Calculated properties

| Compound | Space group | Theory | Remark | Result | expt. |
|---|---|---|---|---|---|
| hexagonal Sc10Ga3Ge3 | P-62m | r2SCAN meta-GGA | - | Θ_CW 33 K | - |
| PbFCl-type EuIF | - | r2SCAN+U | - | Θ_CW -3.4 K | - |
| BaMn2Ti2O7 | Imm2 | r2SCAN meta-GGA | - | Θ_CW -421 K | - |
| Ti2Mn3Ge | P63/mmc | r2SCAN meta-GGA | - | Θ_CW -377 K | - |
| orthorhombic SrCo2In5 | Immm | r2SCAN meta-GGA | With all its spins parallel, the crystal lies 95 meV per spin above this order in r2SCAN, which is far more than in the model. So its spins don't follow the model, and none of these values can be relied on | Θ_CW 91 K | - |
| orthorhombic VRhPd | Cmcm | r2SCAN meta-GGA | - | Θ_CW 62 K | - |
| trigonal Co2S3 | P-31c | r2SCAN meta-GGA | - | Θ_CW 82 K | - |
| orthorhombic Cs2Mn2Cl7 | Cmmm | r2SCAN meta-GGA | - | Θ_CW 224 K | - |
| tetragonal Rh2Pt9Zn | P4/mmm | r2SCAN meta-GGA | - | Θ_CW 75 K | - |
| MnThSe3 | Cmcm | r2SCAN meta-GGA | - | Θ_CW -123 K | - |
| tetragonal MnRhO4 | I41md | r2SCAN meta-GGA | - | Θ_CW -11 K | - |
| monoclinic MnSiB | P21/m | r2SCAN meta-GGA | The state that began with all its spins parallel has lost its moments, and lies 3.5 meV per spin above this order in r2SCAN, which is far less than parallel spins do in the model. So its spins don't follow the model, and none of these values can be relied on | Θ_CW -696 K; min. magnon speed 39 km s⁻¹ | - |
| Mg3GeN | Pm-3m | r2SCAN meta-GGA | - | Θ_CW 68 K | - |
| cubic V6PtAu | Pm-3 | r2SCAN meta-GGA | The state that began with all its spins parallel has moments of quite other sizes, and lies 32 meV per spin above this order in r2SCAN, which is far less than in the model. So its spins don't follow the model, and none of these values can be relied on | Θ_CW -318 K | - |
| monoclinic Ta5Cr | C2/m | r2SCAN meta-GGA | - | Θ_CW 51 K; maximum magnon velocity 15 km s⁻¹ | - |
| hexagonal ordered Ti3In0.5Al0.5 | P-6m2 | r2SCAN meta-GGA | - | Θ_CW -421 K | - |
| Ti4AlBi2 | I4/mcm | r2SCAN meta-GGA | - | Θ_CW 250 K | - |
| CuNi5Se8 | F-43m | r2SCAN meta-GGA | - | Θ_CW -52 K; spin-wave exchange stiffness D 2230 meV Å²; exchange constant A 5.5 pJ/m | - |
| cubic Ti3Sb | Pm-3m | r2SCAN meta-GGA | The state that began with all its spins parallel has moments of quite other sizes, and lies 14 meV per spin above this order in r2SCAN, which is far less than in the model. So its spins don't follow the model, and none of these values can be relied on | Θ_CW -91 K | - |
| Mn2CrSi | Fm-3m | r2SCAN meta-GGA | - | Θ_CW -1620 K | - |
| ScZr2Fe3 | P4/mmm | r2SCAN meta-GGA | With all its spins parallel, the crystal lies 4.1 meV per spin above this order in r2SCAN, which is far more than in the model. So its spins don't follow the model, and none of these values can be relied on | Θ_CW 988 K | - |
| cubic TaCoIrCu | F-43m | r2SCAN meta-GGA | - | Θ_CW -191 K; maximum magnon velocity 61 km s⁻¹ | - |
| Ba2SrOsO6 | I4/m | r2SCAN meta-GGA | - | Θ_CW -7.4 K; maximum magnon velocity 8.0 km s⁻¹; min. magnon speed 5.9 km s⁻¹ | - |
| hexagonal EuZnGe | P63/mmc | r2SCAN+U | - | Θ_CW -8.8 K | Curie-Weiss temperature = 15.7 K (in the basal plane, from the inverse magnetic susceptibility, on a single crystal) |